Simulation summary

Hg<sub>7</sub>Al (Fm-3m, no. 225) by HSE06 -> average volume per atom 25 A^3/atom
CdZn<sub>4</sub>S<sub>2</sub>Se<sub>3</sub> (Imm2, no. 44) by PBEsol -> compression modulus 67 GPa
KLaZr<sub>2</sub>O<sub>6</sub> (Amm2, no. 38) by PBEsol -> directionally averaged hole effective mass (harmonic mean) 1.386 mₑ
Ba2ULi2S5 (C2/m) by r2SCAN -> magnetization M 0.2 Bohr magnetons per atom
K<sub>6</sub>ZnCdH<sub>10</sub> (I-42m, no. 121), +1% equibiaxial strain in (001) by PET-OMat-S (machine-learned potential) -> energy difference ΔE with respect to the unstrained lattice 0.303 meV/atom, ⟨σ<sub>∥</sub>⟩ (tension positive) 0.252 GPa
rock-salt indium nitride (Fm-3m, no. 225) by rev-vdW-DF2 -> average volume per atom 13 A^3/atom; vs measured: InN (P63mc): volume = 15.39 Å³/atom (diffraction)
CoAl<sub>6</sub> (R-3m, no. 166), (11-20)-layered antiferromagnetic order by r2SCAN -> magnetization M 0.0 Bohr magnetons per atom
nickel germanide (P2<sub>1</sub>3, no. 198), uniaxially strained by +1% along [111] by PET-MAD-S 1.6 (machine-learned potential) -> energy difference ΔE with respect to the unstrained lattice 0.316 meV/atom, σ<sub>uniaxial</sub> (tensile > 0) 0.848 GPa
WNi<sub>5</sub>Al<sub>4</sub> (P4/mmm, no. 123), -1.5% equibiaxial strain in (001) by HSE06 -> calculated bandgap energy 0.0 eV
Rb3NiH6 (Fm-3m) by BLYP -> average volume per atom 18 A^3/atom
HfZrTi<sub>6</sub>Mn<sub>4</sub> (I4/mmm, no. 139) by HSE06 -> average volume per atom 15 A^3/atom
Hf<sub>2</sub>Mn (I4/mmm, no. 139) by r2SCAN -> elastic stiffness constant C<sub>13</sub> 77.46 GPa, elastic stiffness constant C<sub>33</sub> 213.6 GPa, elastic stiffness constant C<sub>44</sub> 39.95 GPa, Poisson's ratio (Voigt–Reuss–Hill average) 0.326, longitudinal wave speed c<sub>L</sub> in a polycrystal 3.963 km/s, polycrystalline transverse sound velocity 2.014 km/s
C2H4N2O2 (P21/c), at 1.5 GPa by LDA -> CBM effective mass 1.32 mₑ
WMoO<sub>5</sub> (Amm2, no. 38), under 2 GPa by PBEsol -> average volume per atom 13 A^3/atom
Cs2CrClBr5 (I4mm), spins alternating (110) planes by AM05 -> magnetization M 0.0 Bohr magnetons per atom
Zr<sub>3</sub>W<sub>2</sub> (I4/mmm, no. 139), ε = +1.6% along [001], all other strain components zero by HSE06 -> density of electronic states g(E) within roughly 0.2 eV on either side of the Fermi level 0.843 states/eV per atom, energy difference ΔE with respect to the unstrained lattice 1.601 meV/atom, σ<sub>uniaxial</sub> (tensile > 0) 1.901 GPa
MgHg<sub>2</sub>ZnTe<sub>4</sub> (I-4, no. 82) by sX-LDA -> average volume per atom 32 A^3/atom
AgBGeS<sub>4</sub> (I-4, no. 82) by HSE06 -> average volume per atom 20 A^3/atom
Pd<sub>15</sub>AgSn<sub>4</sub> (P4/mmm, no. 123) by PET-OMat-S (machine-learned potential) -> compression modulus 143 GPa
μ-Mo<sub>6</sub>Co<sub>7</sub>, uniaxially strained by +1.6% along [0001] by PBEsol+DMFT -> calculated bandgap energy 0.0 eV
RbCuMnTe2 (I-4m2) by HSE12 -> highest spin moment of any atom 4.479 Bohr magnetons
La<sub>6</sub>Zn<sub>4</sub>CdSi (Cmmm, no. 65) by r2SCAN+SOC (remark: doubtful: it includes the strain energy of another functional's geometry) -> formation energy from the elements -0.4 eV atom⁻¹
FeCu<sub>12</sub>In<sub>3</sub> (P4/mmm, no. 123) by r2SCAN -> formation energy from the elements 0.1 eV atom⁻¹
VSnSe3Te (No. 6), keeping the VPtSe3Te lattice by r2SCAN+D3(BJ) -> mean NN distance 2.557 angstrom, average distance from the Sn site to its 6 nearest neighbors 2.717 angstrom